Calculated properties

revPBE run on tetragonal BaAl2HfO6 (P4/mmm), at 2.5 GPa (remark: doubtful) finished: hole mass (harmonic mean over directions) = 1.855 m_e
PET-OMAD-S (machine-learned potential) run on NaSn2As2 (R-3m), -1.5% biaxial strain in the (0001) plane finished: volume = 25.0 Å³/atom; vs expt.: unstrained NaSn2As2 (R-3m): volume = 25.55 Å³/atom (diffraction)
DFT-PBE run on orthorhombic InGa3AlP5 (Imm2) finished: mean electron effective mass = 0.11 m_e
MACE-MPA-0 (machine-learned potential) run on monoclinic Ga5Al3N8 (Cm), (001)-plane biaxial strain: -2.4% finished: energy relative to the unstrained cell = 17.50 meV/atom, mean in-plane stress, positive in tension = -10.87 GPa
revPBE run on zincblende gallium arsenide (F-43m), -3% axial strain in the [111] direction (remark: without LO-TO splitting) finished: highest zone-center phonon frequency = 264 cm-1; vs expt.: unstrained GaAs (F-43m): highest zone-centre phonon = 269.1 cm⁻¹ (polycrystal, 295 K, micro-Raman)
SevenNet-l3i5 (machine-learned potential) run on tetragonal BaSr3Al2Nb2O12 (I4mm) finished: volume = 12.7 Å³/atom
PET-OMat-S (machine-learned potential) run on rhombohedral AlBNAs (R3m), (10-10)-plane biaxial strain: -1.5% (remark: without LO-TO splitting) finished: highest zone-center phonon frequency = 849 cm-1
DFT-PBEsol run on Nb2NiS5, sheet finished: calculated band gap = 0.00 eV